r²SCAN gives pyrochlore terbium titanate a bulk modulus B of 207 GPa. Experiment gives Tb2Ti2O7 (Fd-3m) a bulk modulus of 206.3 GPa (single crystal, 300 K, resonant ultrasound spectroscopy).